| crystal | space group | case | functional | result | lab value |
|---|---|---|---|---|---|
| Ni₅Sb₄O₁₅(0001) slab | P-3 | slab: large | the study of adsorption in HSE06+D4 (starting from r2SCAN's structures) | HSE06-D4 adsorption energy of OH 1.35 eV | - |
| Ru₂TlAs₂ | I4/mmm | - | r²SCAN | calculated energy band gap 0.00 eV | - |
| Ba₃Mg₂Sc₂As₂O₅ | I4/mmm | - | r²SCAN | magnetic moment per atom 0.00 μB/atom | - |
| 2H-TaS2 | P63/mmc | - | r2SCAN+rVV10 | mean atomic volume 19.5 A^3/atom | volume 19.18 Å³/atom (diffraction) |